Relaxed structures from a DFT study of Co on Li's site in LiTaO3 (R3c)

They can include metastable forms and reference structures, such as a clean host or a free molecule. Learned potentials proposed many of the starting structures, and made any amorphous part.

A periodic cell (1 Co, 15 Li, 48 O and 16 Ta atoms, charge +3, net moment 5 μB), relaxed in DD-RSH-CAM with forces of up to 0.24 eV/Å left:
80
Lattice="5.1374 -8.8982 0 -5.1374 -8.8982 0 -5.1374 -2.9661 -9.201" pbc="T T T"
Li -7.662 -16.289 -9.2
Li -2.618 -16.276 -9.194
Co -0.001 -11.86 -9.012
Ta -5.147 -14.825 -8.464
Ta -7.621 -10.344 -8.499
Ta -2.65 -10.316 -8.497
Ta -5.162 -6.023 -8.501
O -4.256 -19.583 -7.618
O -1.47 -11.677 -7.614
O -4.569 -4.315 -7.62
O -4.121 -16.112 -7.512
O -6.772 -15.062 -7.514
O -1.639 -15.064 -7.525
O -4.536 -13.289 -7.52
O -6.692 -11.667 -7.519
O -4.171 -10.609 -7.487
O -7.118 -8.873 -7.49
O -1.963 -8.839 -7.53
O -4.141 -7.192 -7.489
Li -5.15 -17.782 -6.96
Li -2.579 -13.352 -6.968
Li -7.703 -13.339 -6.957
Li -5.144 -8.893 -6.78
Ta -2.597 -16.312 -6.161
Ta -5.131 -11.881 -6.161
Ta -2.565 -7.393 -6.162
Ta -0.008 -11.862 -6.077
O -3.617 -17.606 -5.211
O -3.191 -14.789 -5.186
O -6.15 -13.15 -5.183
O -0.997 -13.181 -5.193
O -3.501 -12.113 -5.206
O -5.733 -10.332 -5.232
O -0.65 -10.339 -5.197
O -3.595 -8.684 -5.227
O -6.098 -7.654 -5.226
O -0.954 -7.635 -5.182
O -3.174 -5.856 -5.213
O -3.507 -3.16 -5.193
Li -5.144 -14.825 -4.636
Li -2.636 -10.372 -4.629
Li -7.675 -10.329 -4.636
Li -5.115 -5.983 -4.637
Ta -2.583 -13.396 -3.88
Ta -5.147 -8.894 -3.883
Ta -0.046 -8.865 -3.879
Ta -2.532 -4.426 -3.878
O -1.646 -18.023 -2.94
O -1.57 -14.651 -2.865
O -4.203 -13.585 -2.899
O 0.955 -13.572 -2.888
O -1.97 -11.833 -2.893
O -4.12 -10.193 -2.937
O 0.996 -10.169 -2.886
O -1.643 -9.11 -2.868
O -4.527 -7.353 -2.942
O 0.596 -7.36 -2.899
O -1.551 -5.73 -2.896
O -1.944 -2.913 -2.873
Li -2.587 -16.333 -2.389
Li -5.119 -11.859 -2.393
Li -2.589 -7.387 -2.403
Li -0.007 -11.858 -2.262
Ta 0.068 -14.784 -1.63
Ta -2.573 -10.467 -1.636
Ta 2.49 -10.337 -1.631
Ta -0.005 -5.93 -1.619
O -0.855 -16.295 -0.551
O -0.59 -13.327 -0.606
O -3.614 -11.684 -0.625
O 1.564 -11.629 -0.6
O -0.988 -10.613 -0.602
O -3.424 -8.902 -0.555
O 1.956 -8.814 -0.631
O -1.03 -7.249 -0.623
O -3.49 -6.172 -0.623
O 1.646 -6.153 -0.62
O -0.635 -4.377 -0.627
O -0.877 -1.483 -0.552
Li -0.007 -8.948 -0.007

A periodic cell (1 Co, 15 Li, 48 O and 16 Ta atoms, charge +3, net moment 5 μB), relaxed in DD-RSH-CAM:
80
Lattice="5.1374 -8.8982 0 -5.1374 -8.8982 0 -5.1374 -2.9661 -9.201" pbc="T T T"
Li -7.661 -16.287 -9.175
Co -0.127 -11.869 -8.963
Ta -5.141 -14.826 -8.467
Ta -7.62 -10.283 -8.452
Ta -2.668 -10.3 -8.49
Ta -5.155 -6.004 -8.487
O -4.249 -19.581 -7.63
O -1.53 -11.644 -7.565
O -4.554 -4.335 -7.596
O -4.109 -16.119 -7.519
O -6.764 -15.06 -7.513
O -1.629 -15.054 -7.51
O -4.54 -13.286 -7.522
O -6.723 -11.67 -7.534
O -4.206 -10.594 -7.49
O -7.062 -8.842 -7.468
O -1.974 -8.829 -7.52
O -4.133 -7.19 -7.49
Li -5.163 -17.784 -6.963
Li -2.584 -13.333 -6.992
Li -7.705 -13.349 -6.941
Li -5.111 -8.882 -6.755
Ta -2.583 -16.308 -6.16
Ta -5.139 -11.878 -6.167
Ta -2.564 -7.387 -6.162
Ta -0.008 -11.866 -6.082
O -3.6 -17.599 -5.208
O -3.228 -14.791 -5.198
O -1.005 -13.189 -5.214
O -6.161 -13.142 -5.197
O -3.513 -12.11 -5.205
O -5.739 -10.33 -5.225
O -0.639 -10.335 -5.202
O -3.601 -8.679 -5.228
O -6.099 -7.639 -5.197
O -0.956 -7.636 -5.177
O -3.173 -5.857 -5.211
O -3.515 -3.154 -5.184
Li -2.633 -10.366 -4.71
Li -7.676 -10.333 -4.607
Li -5.096 -5.974 -4.62
Li -0.046 -5.924 -4.626
Ta -2.596 -13.442 -3.922
Ta -5.141 -8.903 -3.877
Ta -0.028 -8.871 -3.879
Ta -2.553 -4.417 -3.874
O -1.63 -18.025 -2.923
O -1.566 -14.668 -2.895
O -4.184 -13.569 -2.893
O 0.963 -13.601 -2.89
O -1.878 -11.882 -2.939
O -4.092 -10.206 -2.94
O 1.002 -10.167 -2.89
O -1.64 -9.113 -2.867
O -4.505 -7.391 -2.904
O 0.597 -7.362 -2.893
O -1.537 -5.715 -2.909
O -1.952 -2.909 -2.875
Li -2.546 -7.344 -2.482
Li -2.582 -16.341 -2.351
Li -5.14 -11.855 -2.381
Li 0.08 -11.904 -2.267
Ta -2.497 -10.579 -1.741
Ta 0.018 -14.825 -1.603
Ta 2.504 -10.337 -1.611
Ta -0.011 -5.922 -1.61
O -0.942 -16.202 -0.571
O -0.584 -13.322 -0.612
O -3.588 -11.651 -0.628
O 1.561 -11.637 -0.605
O -0.975 -10.619 -0.614
O -3.409 -8.933 -0.57
O 1.947 -8.816 -0.621
O -1.046 -7.223 -0.613
O -3.503 -6.227 -0.614
O 1.624 -6.13 -0.609
O -0.627 -4.365 -0.628
O -0.91 -1.525 -0.551
Li 2.521 -13.293 -0.022
Li -0.025 -8.94 -0.013

A periodic cell (16 Li, 48 O and 16 Ta atoms), relaxed in HSE06 with forces of up to 0.15 eV/Å left:
80
Lattice="5.1374 -8.8982 0 -5.1374 -8.8982 0 -5.1374 -2.9661 -9.201" pbc="T T T"
Li -5.14 -11.865 -9.195
Li -2.573 -7.416 -9.19
Li -5.137 -2.969 -9.193
Ta -5.141 -14.839 -8.484
Ta -7.716 -10.376 -8.488
Ta -2.582 -10.384 -8.484
Ta -5.141 -5.935 -8.486
O -4.211 -19.492 -7.526
O -4.144 -16.138 -7.517
O -6.777 -15.039 -7.519
O -1.635 -15.043 -7.519
O -4.514 -13.298 -7.527
O -6.707 -11.677 -7.518
O -1.569 -11.683 -7.517
O -4.21 -10.592 -7.524
O -7.087 -8.842 -7.536
O -1.945 -8.85 -7.525
O -4.133 -7.234 -7.52
O -4.511 -4.396 -7.533
Li -2.577 -13.351 -6.893
Li -5.145 -8.898 -6.877
Li -0.007 -8.903 -6.89
Li -2.577 -4.449 -6.907
Ta -2.57 -16.315 -6.184
Ta -5.145 -11.872 -6.188
Ta -0.004 -11.869 -6.185
Ta -2.567 -7.419 -6.184
O -3.568 -17.62 -5.214
O -3.197 -14.781 -5.23
O -6.146 -13.169 -5.22
O -1.01 -13.17 -5.224
O -3.506 -12.074 -5.221
O -5.767 -10.331 -5.228
O -0.624 -10.328 -5.23
O -3.57 -8.721 -5.214
O -6.068 -7.632 -5.23
O -0.931 -7.628 -5.223
O -3.2 -5.888 -5.218
O -3.505 -3.184 -5.225
Li -0.005 -14.827 -4.601
Li -2.564 -10.384 -4.601
Li 0.002 -5.935 -4.585
Li -2.571 -1.492 -4.601
Ta -2.579 -13.34 -3.886
Ta -5.14 -8.907 -3.884
Ta -0.004 -8.9 -3.884
Ta -2.581 -4.452 -3.883
O -1.637 -18.006 -2.917
O -1.568 -14.647 -2.921
O -4.21 -13.558 -2.925
O 0.929 -13.553 -2.919
O -1.94 -11.811 -2.933
O -4.142 -10.203 -2.916
O 1.001 -10.201 -2.918
O -1.639 -9.11 -2.923
O -4.519 -7.367 -2.928
O 0.628 -7.363 -2.929
O -1.569 -5.752 -2.915
O -1.945 -2.915 -2.928
Li -0.009 -11.862 -2.289
Li -2.578 -7.419 -2.3
Li 2.563 -7.415 -2.307
Li -0.006 -2.966 -2.293
Ta -0.01 -14.833 -1.59
Ta -2.566 -10.384 -1.583
Ta 2.566 -10.386 -1.587
Ta -0.002 -5.937 -1.584
O -1.011 -16.134 -0.622
O -0.633 -13.298 -0.625
O -3.57 -11.688 -0.617
O 1.565 -11.688 -0.616
O -0.934 -10.592 -0.626
O 1.938 -8.853 -0.621
O -3.197 -8.848 -0.631
O -1.006 -7.239 -0.621
O -3.508 -6.145 -0.624
O 1.633 -6.143 -0.621
O -0.628 -4.398 -0.628
O -0.934 -1.699 -0.625
Li -2.568 -4.456 -0.004

A periodic cell (16 Li, 48 O and 16 Ta atoms), relaxed in DD-RSH-CAM with forces of up to 0.18 eV/Å left:
80
Lattice="5.1374 -8.8982 0 -5.1374 -8.8982 0 -5.1374 -2.9661 -9.201" pbc="T T T"
Li -10.265 -11.863 -9.199
Li -5.13 -11.862 -9.2
Ta -5.134 -14.834 -8.489
Ta -7.703 -10.371 -8.497
Ta -2.569 -10.377 -8.495
Ta -5.136 -5.934 -8.493
O -4.185 -19.502 -7.529
O -4.128 -16.116 -7.514
O -6.753 -15.051 -7.518
O -1.615 -15.051 -7.522
O -4.523 -13.298 -7.53
O -6.685 -11.661 -7.522
O -1.55 -11.66 -7.525
O -4.189 -10.602 -7.526
O -7.092 -8.845 -7.535
O -1.952 -8.845 -7.53
O -4.117 -7.215 -7.521
O -4.519 -4.396 -7.536
Li -5.138 -17.803 -6.908
Li -7.708 -13.339 -6.917
Li -2.559 -13.339 -6.899
Li -5.135 -8.899 -6.891
Ta -2.56 -16.315 -6.192
Ta -5.136 -11.865 -6.193
Ta 0.008 -11.865 -6.198
Ta -2.562 -7.416 -6.191
O -3.568 -17.6 -5.217
O -3.169 -14.784 -5.227
O -1.003 -13.15 -5.229
O -6.141 -13.148 -5.221
O -3.504 -12.09 -5.227
O -5.735 -10.331 -5.23
O -0.599 -10.331 -5.233
O -3.568 -8.7 -5.219
O -6.073 -7.643 -5.227
O -0.936 -7.641 -5.223
O -3.173 -5.886 -5.222
O -3.503 -3.193 -5.231
Li -5.127 -14.83 -4.594
Li -7.695 -10.385 -4.599
Li -2.558 -10.386 -4.623
Li -5.132 -5.929 -4.61
Ta -2.567 -13.339 -3.899
Ta -5.129 -8.9 -3.89
Ta 0.002 -8.9 -3.894
Ta -2.569 -4.448 -3.89
O -1.616 -18.016 -2.921
O -1.548 -14.629 -2.926
O -4.186 -13.571 -2.93
O 0.95 -13.563 -2.924
O -1.947 -11.815 -2.932
O -4.12 -10.183 -2.919
O 1.016 -10.178 -2.918
O -1.618 -9.121 -2.924
O -4.522 -7.363 -2.929
O 0.617 -7.363 -2.932
O -1.55 -5.73 -2.921
O -1.957 -2.911 -2.933
Li -2.566 -16.301 -2.346
Li -0.001 -11.863 -2.298
Li -2.565 -7.411 -2.303
Li 0 -2.968 -2.298
Ta -0.001 -14.829 -1.597
Ta -2.555 -10.382 -1.587
Ta 2.573 -10.379 -1.591
Ta 0.01 -5.933 -1.593
O -1.004 -16.112 -0.622
O -0.601 -13.297 -0.626
O -3.567 -11.667 -0.621
O 1.564 -11.667 -0.617
O -0.936 -10.607 -0.626
O -3.171 -8.851 -0.628
O 1.963 -8.85 -0.619
O -1.004 -7.217 -0.626
O -3.504 -6.158 -0.63
O 1.633 -6.153 -0.626
O -0.598 -4.396 -0.634
O -0.936 -1.713 -0.627
Li -2.56 -13.351 -0.002
Li -2.557 -4.459 -0.036

A periodic cell (1 Co, 15 Li, 48 O and 16 Ta atoms, charge +6, net moment 6 μB), relaxed in HSE06 with forces of up to 0.24 eV/Å left:
80
Lattice="5.1374 -8.8982 0 -5.1374 -8.8982 0 -5.1374 -2.9661 -9.201" pbc="T T T"
Li -5.154 -11.887 -9.199
Co -0.028 -11.952 -8.837
Ta -5.185 -14.773 -8.511
Ta -7.572 -10.298 -8.476
Ta -2.707 -10.287 -8.486
Ta -5.118 -6.063 -8.421
O -4.33 -19.637 -7.692
O -1.446 -11.712 -7.626
O -4.184 -16.173 -7.541
O -6.794 -15.073 -7.53
O -1.652 -15.07 -7.518
O -4.524 -13.297 -7.509
O -6.741 -11.687 -7.505
O -4.222 -10.625 -7.491
O -1.946 -8.87 -7.487
O -4.502 -4.424 -7.474
O -7.045 -8.88 -7.41
O -4.176 -7.296 -7.44
Li -7.695 -13.364 -6.974
Li -2.564 -13.348 -7.008
Li -0.094 -8.965 -6.953
Li -5.086 -8.998 -6.793
Ta -2.763 -16.303 -6.295
Ta -2.562 -7.364 -6.154
Ta -5.114 -11.893 -6.149
Ta 0.019 -11.902 -6.02
O -3.615 -17.606 -5.205
O -3.218 -14.819 -5.192
O -6.113 -13.188 -5.172
O -0.979 -13.218 -5.171
O -3.472 -12.115 -5.206
O -5.712 -10.317 -5.23
O -0.655 -10.34 -5.208
O -3.63 -8.667 -5.199
O -0.96 -7.623 -5.157
O -3.16 -5.838 -5.198
O -3.462 -3.098 -5.16
O -6.093 -7.535 -5.138
Li -2.603 -10.379 -4.8
Li -7.631 -10.261 -4.689
Li -5.048 -5.91 -4.651
Li -0.016 -5.947 -4.591
Ta -2.582 -13.454 -3.913
Ta -0.075 -8.859 -3.88
Ta -2.464 -4.382 -3.893
Ta -5.068 -8.973 -3.818
O -1.645 -17.994 -2.983
O -1.553 -14.717 -2.886
O -4.185 -13.588 -2.888
O 0.966 -13.516 -2.931
O -1.872 -11.909 -2.889
O -4.121 -10.29 -2.879
O 0.981 -10.182 -2.867
O -1.674 -9.124 -2.854
O -4.491 -7.411 -2.859
O 0.581 -7.367 -2.881
O -1.559 -5.715 -2.867
O -1.88 -2.892 -2.829
Li -2.625 -16.349 -2.515
Li -2.542 -7.372 -2.487
Li 0.06 -11.864 -2.303
Li 0.03 -3.031 -2.304
Ta 0.113 -14.704 -1.72
Ta -2.51 -10.593 -1.716
Ta 2.465 -10.319 -1.688
Ta -0.003 -5.909 -1.611
O 2.056 -8.751 -0.663
O -0.579 -13.297 -0.639
O -3.58 -11.679 -0.571
O 1.591 -11.595 -0.589
O -0.965 -10.572 -0.587
O -1.033 -7.25 -0.594
O -3.516 -6.211 -0.595
O 1.632 -6.107 -0.57
O -0.626 -4.332 -0.635
O -0.878 -16.181 -0.512
O -3.487 -8.967 -0.494
O -0.793 -1.364 -0.485
Li 2.556 -13.257 -0.171
Li -2.49 -13.336 -0.011

A periodic cell (1 Co, 15 Li, 48 O and 16 Ta atoms, charge +5, net moment 7 μB), relaxed in HSE06 with forces of up to 0.15 eV/Å left:
80
Lattice="5.1374 -8.8982 0 -5.1374 -8.8982 0 -5.1374 -2.9661 -9.201" pbc="T T T"
Li -7.603 -16.356 -9.173
Li -2.592 -16.245 -9.178
Li -5.192 -11.966 -9.172
Co 0.01 -11.894 -8.795
Ta -5.131 -14.857 -8.435
Ta -7.567 -10.303 -8.442
Ta -2.712 -10.345 -8.44
Ta -5.109 -6.125 -8.442
O -4.231 -19.558 -7.566
O -1.508 -11.728 -7.557
O -4.514 -4.387 -7.564
O -4.09 -16.154 -7.5
O -6.776 -15.104 -7.504
O -1.612 -15.05 -7.498
O -4.521 -13.298 -7.51
O -6.722 -11.709 -7.496
O -4.237 -10.594 -7.45
O -7.021 -8.856 -7.454
O -1.912 -8.904 -7.501
O -4.124 -7.32 -7.454
Li -5.128 -17.802 -6.964
Li -7.681 -13.383 -6.965
Li -2.58 -13.386 -6.975
Li -5.129 -8.927 -6.683
Ta -2.578 -16.345 -6.139
Ta -5.115 -11.906 -6.14
Ta -2.556 -7.426 -6.141
Ta 0.003 -11.895 -6.01
O -3.593 -17.644 -5.187
O -3.212 -14.816 -5.174
O -6.121 -13.213 -5.172
O -0.966 -13.245 -5.166
O -3.487 -12.129 -5.179
O -5.735 -10.365 -5.188
O -0.673 -10.369 -5.171
O -3.571 -8.727 -5.181
O -6.078 -7.67 -5.181
O -0.92 -7.637 -5.169
O -3.168 -5.895 -5.185
O -3.473 -3.16 -5.169
Li -2.636 -10.404 -4.7
Li -7.653 -10.343 -4.708
Li -5.092 -6.031 -4.694
Li -5.13 -14.856 -4.612
Ta -2.577 -13.469 -3.891
Ta -5.134 -8.925 -3.853
Ta -0.067 -8.868 -3.892
Ta -2.477 -4.44 -3.893
O -1.638 -18.033 -2.889
O -4.183 -13.607 -2.874
O 0.968 -13.52 -2.894
O -1.886 -11.903 -2.898
O -4.122 -10.235 -2.876
O 0.942 -10.24 -2.891
O -4.497 -7.389 -2.887
O 0.614 -7.4 -2.875
O -1.549 -5.757 -2.871
O -1.894 -2.93 -2.851
O -1.559 -14.716 -2.844
O -1.657 -9.121 -2.847
Li -2.548 -7.388 -2.457
Li -2.613 -16.355 -2.45
Li -5.094 -11.933 -2.445
Li 0.005 -11.89 -2.229
Ta 0.122 -14.722 -1.707
Ta -2.501 -10.576 -1.709
Ta 2.408 -10.379 -1.71
Ta 0.009 -5.961 -1.592
O -0.575 -13.348 -0.592
O -3.632 -11.67 -0.597
O 1.572 -11.659 -0.585
O -0.97 -10.648 -0.587
O 2.039 -8.837 -0.609
O -1.008 -7.284 -0.592
O -3.498 -6.253 -0.601
O 1.658 -6.173 -0.585
O -0.63 -4.411 -0.597
O -0.842 -16.258 -0.493
O -3.355 -8.966 -0.499
O -0.912 -1.545 -0.5

A periodic cell (1 Co, 15 Li, 48 O and 16 Ta atoms, charge +5, net moment 3 μB), relaxed in HSE06 with forces of up to 0.17 eV/Å left:
80
Lattice="5.1374 -8.8982 0 -5.1374 -8.8982 0 -5.1374 -2.9661 -9.201" pbc="T T T"
Li -7.607 -16.347 -9.175
Li -2.598 -16.256 -9.178
Li -5.182 -11.966 -9.173
Co 0.012 -11.892 -8.785
Ta -5.123 -6.092 -8.451
Ta -5.132 -14.856 -8.446
Ta -7.59 -10.335 -8.449
Ta -2.676 -10.348 -8.448
O -4.272 -19.602 -7.587
O -1.447 -11.745 -7.585
O -4.529 -4.325 -7.588
O -4.101 -16.155 -7.5
O -6.772 -15.094 -7.503
O -1.622 -15.058 -7.504
O -4.515 -13.305 -7.51
O -6.707 -11.714 -7.499
O -4.193 -10.613 -7.45
O -7.06 -8.886 -7.454
O -1.914 -8.89 -7.508
O -4.13 -7.273 -7.454
Li -5.137 -17.812 -6.971
Li -7.684 -13.37 -6.973
Li -2.566 -13.389 -6.98
Li -5.13 -8.928 -6.719
Ta -2.586 -16.346 -6.143
Ta -5.109 -11.912 -6.143
Ta -2.554 -7.419 -6.144
Ta 0.006 -11.894 -6.004
O -3.606 -17.646 -5.187
O -3.212 -14.824 -5.165
O -0.961 -13.25 -5.157
O -6.113 -13.209 -5.161
O -3.477 -12.139 -5.179
O -5.729 -10.367 -5.204
O -0.68 -10.369 -5.163
O -3.572 -8.722 -5.197
O -6.082 -7.673 -5.197
O -0.927 -7.634 -5.159
O -3.165 -5.882 -5.186
O -3.468 -3.153 -5.159
Li -2.64 -10.402 -4.702
Li -7.65 -10.341 -4.709
Li -5.092 -6.034 -4.698
Li 0.007 -5.959 -4.608
Ta -2.57 -13.472 -3.887
Ta -5.134 -8.925 -3.864
Ta -0.072 -8.872 -3.888
Ta -2.477 -4.433 -3.888
O -1.641 -18.032 -2.911
O -4.179 -13.615 -2.868
O 0.974 -13.537 -2.875
O -1.904 -11.9 -2.879
O -4.123 -10.239 -2.899
O 0.952 -10.228 -2.873
O -4.494 -7.387 -2.908
O 0.605 -7.4 -2.869
O -1.544 -5.751 -2.864
O -1.565 -14.726 -2.829
O -1.663 -9.112 -2.832
O -1.884 -2.928 -2.836
Li -2.556 -7.385 -2.456
Li -2.614 -16.365 -2.447
Li -5.085 -11.928 -2.445
Li 0.004 -11.891 -2.225
Ta 0.121 -14.746 -1.704
Ta -2.523 -10.562 -1.706
Ta 2.427 -10.367 -1.706
Ta 0.008 -5.962 -1.59
O -0.577 -13.367 -0.592
O -3.64 -11.663 -0.6
O 1.588 -11.651 -0.585
O -0.986 -10.638 -0.586
O 2.046 -8.833 -0.612
O -1.024 -7.29 -0.591
O -3.501 -6.262 -0.602
O 1.672 -6.183 -0.585
O -0.629 -4.395 -0.596
O -0.759 -16.397 -0.461
O -3.516 -8.968 -0.462
O -0.836 -1.405 -0.466

A periodic cell (1 Co, 15 Li, 48 O and 16 Ta atoms, charge +4, net moment 6 μB), relaxed in HSE06 with forces of up to 0.16 eV/Å left:
80
Lattice="5.1374 -8.8982 0 -5.1374 -8.8982 0 -5.1374 -2.9661 -9.201" pbc="T T T"
Li -2.602 -16.261 -9.161
Li -5.164 -11.933 -9.178
Co -5.028 -2.949 -8.93
Ta -7.601 -10.327 -8.463
Ta -2.683 -10.336 -8.462
Ta -5.15 -14.834 -8.449
Ta -5.128 -6.083 -8.431
O -1.456 -11.714 -7.636
O -4.537 -4.372 -7.567
O -4.207 -19.522 -7.541
O -4.124 -16.126 -7.502
O -6.799 -15.069 -7.521
O -1.645 -15.037 -7.515
O -4.528 -13.281 -7.522
O -6.695 -11.678 -7.494
O -4.209 -10.589 -7.472
O -1.914 -8.879 -7.521
O -7.068 -8.844 -7.481
O -4.142 -7.3 -7.459
Li -5.121 -17.792 -6.96
Li -7.704 -13.351 -6.985
Li -2.588 -13.375 -6.923
Li -5.161 -8.915 -6.721
Ta -5.12 -11.879 -6.154
Ta -2.567 -7.411 -6.155
Ta -2.597 -16.314 -6.148
Ta 0.006 -11.871 -6.061
O -3.604 -17.618 -5.197
O -3.198 -14.78 -5.186
O -6.117 -13.187 -5.174
O -0.983 -13.195 -5.175
O -3.488 -12.098 -5.199
O -5.741 -10.331 -5.215
O -0.675 -10.343 -5.203
O -3.571 -8.705 -5.186
O -6.084 -7.645 -5.211
O -0.924 -7.606 -5.195
O -3.177 -5.872 -5.201
O -3.477 -3.148 -5.195
Li -7.667 -10.322 -4.734
Li -5.117 -5.995 -4.682
Li -5.101 -14.825 -4.619
Li -2.636 -10.392 -4.586
Ta -2.571 -13.39 -3.87
Ta -5.149 -8.889 -3.867
Ta -0.09 -8.846 -3.909
Ta -2.49 -4.43 -3.91
O -1.662 -18.006 -2.918
O -4.208 -13.596 -2.896
O 0.947 -13.473 -2.92
O -1.984 -11.822 -2.883
O -4.164 -10.202 -2.891
O 0.918 -10.221 -2.911
O -1.677 -9.097 -2.879
O 0.597 -7.38 -2.894
O -4.524 -7.335 -2.92
O -1.577 -5.739 -2.87
O -1.902 -2.907 -2.872
O -1.571 -14.664 -2.849
Li -2.626 -16.317 -2.475
Li -5.089 -11.906 -2.478
Li -2.593 -7.4 -2.337
Li -0.1 -11.828 -2.245
Ta 0.131 -14.678 -1.711
Ta 2.387 -10.373 -1.731
Ta -2.578 -10.433 -1.616
Ta -0.009 -5.938 -1.596
O -0.611 -13.305 -0.614
O -3.663 -11.653 -0.602
O 1.556 -11.64 -0.596
O -0.987 -10.61 -0.6
O -3.361 -8.873 -0.553
O 2.029 -8.828 -0.632
O -1.019 -7.27 -0.613
O -3.504 -6.152 -0.606
O 1.658 -6.169 -0.608
O -0.636 -4.4 -0.592
O -0.826 -16.251 -0.534
O -0.943 -1.556 -0.529
Li -2.499 -13.347 -0.023

A periodic cell (1 Co, 15 Li, 48 O and 16 Ta atoms, charge +3, net moment 5 μB), relaxed in HSE06 with forces of up to 0.16 eV/Å left:
80
Lattice="5.1374 -8.8982 0 -5.1374 -8.8982 0 -5.1374 -2.9661 -9.201" pbc="T T T"
Li -7.662 -16.286 -9.164
Co -0.089 -11.873 -8.998
Ta -5.141 -14.825 -8.462
Ta -7.618 -10.295 -8.456
Ta -2.66 -10.302 -8.487
Ta -5.156 -6.012 -8.48
O -4.247 -19.565 -7.615
O -1.523 -11.665 -7.578
O -4.538 -4.35 -7.581
O -4.116 -16.136 -7.522
O -6.776 -15.049 -7.515
O -1.643 -15.045 -7.512
O -4.517 -13.284 -7.524
O -6.722 -11.69 -7.535
O -4.213 -10.58 -7.492
O -7.053 -8.847 -7.471
O -1.952 -8.828 -7.521
O -4.141 -7.218 -7.494
Li -5.161 -17.786 -6.953
Li -2.577 -13.331 -6.986
Li -7.703 -13.35 -6.932
Li -5.116 -8.889 -6.751
Ta -2.586 -16.313 -6.16
Ta -5.138 -11.878 -6.165
Ta -2.565 -7.388 -6.159
Ta -0.008 -11.864 -6.09
O -3.599 -17.618 -5.209
O -3.239 -14.788 -5.2
O -6.153 -13.162 -5.201
O -0.999 -13.201 -5.217
O -3.5 -12.095 -5.21
O -5.755 -10.331 -5.225
O -0.659 -10.331 -5.206
O -3.596 -8.695 -5.229
O -6.091 -7.627 -5.201
O -0.945 -7.62 -5.181
O -3.192 -5.854 -5.215
O -3.504 -3.139 -5.189
Li -2.634 -10.364 -4.708
Li -7.676 -10.334 -4.597
Li -5.101 -5.969 -4.612
Li -0.045 -5.925 -4.616
Ta -2.596 -13.432 -3.919
Ta -5.144 -8.902 -3.878
Ta -0.031 -8.87 -3.881
Ta -2.553 -4.415 -3.876
O -1.644 -18.014 -2.924
O -1.572 -14.679 -2.897
O -4.196 -13.556 -2.896
O 0.949 -13.578 -2.899
O -1.877 -11.872 -2.931
O -4.104 -10.217 -2.941
O 0.991 -10.188 -2.896
O -1.651 -9.093 -2.867
O -4.495 -7.381 -2.911
O 0.613 -7.361 -2.895
O -1.545 -5.731 -2.912
O -1.934 -2.905 -2.878
Li -2.554 -7.345 -2.473
Li -5.139 -11.857 -2.369
Li -2.581 -16.339 -2.34
Li 0.069 -11.904 -2.258
Ta -2.503 -10.559 -1.727
Ta 0.016 -14.811 -1.609
Ta 2.494 -10.34 -1.617
Ta -0.008 -5.922 -1.608
O -0.939 -16.209 -0.58
O -0.601 -13.314 -0.614
O -3.588 -11.663 -0.622
O 1.564 -11.656 -0.611
O -0.964 -10.6 -0.608
O -3.42 -8.922 -0.567
O 1.936 -8.815 -0.624
O -1.036 -7.245 -0.62
O -3.497 -6.208 -0.617
O 1.639 -6.119 -0.611
O -0.645 -4.364 -0.632
O -0.898 -1.526 -0.559
Li 2.521 -13.293 -0.015
Li -0.02 -8.939 -0.003

A periodic cell (1 Co, 15 Li, 48 O and 16 Ta atoms, charge +5, atomic moments summing to 2.7 μB), relaxed in r2SCAN with forces of up to 0.14 eV/Å left:
80
Lattice="5.1374 -8.8982 0 -5.1374 -8.8982 0 -5.1374 -2.9661 -9.201" pbc="T T T"
Li -7.632 -16.307 -9.162
Li -2.62 -16.294 -9.169
Li -5.134 -11.963 -9.161
Co 0.012 -11.894 -8.851
Ta -7.577 -10.368 -8.477
Ta -2.656 -10.322 -8.474
Ta -5.157 -6.087 -8.48
Ta -5.132 -14.856 -8.446
O -4.277 -19.611 -7.598
O -1.438 -11.745 -7.596
O -4.533 -4.317 -7.601
O -4.112 -16.174 -7.503
O -6.783 -15.074 -7.505
O -1.643 -15.056 -7.497
O -4.491 -13.305 -7.513
O -6.699 -11.734 -7.492
O -4.179 -10.61 -7.464
O -7.066 -8.9 -7.467
O -1.9 -8.872 -7.504
O -4.138 -7.263 -7.469
Li -5.135 -17.804 -6.954
Li -7.681 -13.372 -6.951
Li -2.571 -13.388 -6.966
Li -5.128 -8.925 -6.723
Ta -2.591 -16.352 -6.148
Ta -5.104 -11.915 -6.147
Ta -2.555 -7.41 -6.148
Ta 0.006 -11.893 -5.998
O -3.61 -17.672 -5.197
O -3.222 -14.824 -5.162
O -0.953 -13.265 -5.157
O -6.112 -13.218 -5.16
O -3.454 -12.13 -5.188
O -5.735 -10.364 -5.218
O -0.698 -10.368 -5.162
O -3.571 -8.729 -5.211
O -6.077 -7.669 -5.21
O -0.922 -7.627 -5.158
O -3.186 -5.867 -5.195
O -3.459 -3.14 -5.16
Li -2.647 -10.396 -4.658
Li -7.64 -10.336 -4.669
Li -5.093 -6.042 -4.652
Li 0.006 -5.957 -4.608
Ta -2.577 -13.46 -3.882
Ta -5.134 -8.924 -3.874
Ta -0.058 -8.873 -3.882
Ta -2.485 -4.444 -3.88
O -1.653 -18.032 -2.929
O -4.196 -13.597 -2.868
O 0.963 -13.546 -2.861
O -1.903 -11.887 -2.868
O -4.117 -10.25 -2.918
O 0.964 -10.235 -2.862
O -4.487 -7.376 -2.929
O 0.629 -7.394 -2.87
O -1.55 -5.774 -2.866
O -1.576 -14.737 -2.832
O -1.666 -9.097 -2.835
O -1.869 -2.934 -2.839
Li -2.602 -16.377 -2.421
Li -5.081 -11.908 -2.413
Li -2.574 -7.386 -2.423
Li 0.005 -11.89 -2.205
Ta 0.089 -14.771 -1.677
Ta -2.527 -10.526 -1.681
Ta 2.462 -10.38 -1.68
Ta 0.009 -5.962 -1.603
O -0.595 -13.358 -0.589
O -3.634 -11.683 -0.602
O 1.59 -11.671 -0.581
O -0.968 -10.626 -0.583
O 2.023 -8.827 -0.615
O -1.004 -7.316 -0.602
O -3.486 -6.251 -0.605
O 1.684 -6.153 -0.595
O -0.661 -4.399 -0.608
O -0.772 -16.421 -0.478
O -3.528 -8.945 -0.482
O -0.813 -1.409 -0.481
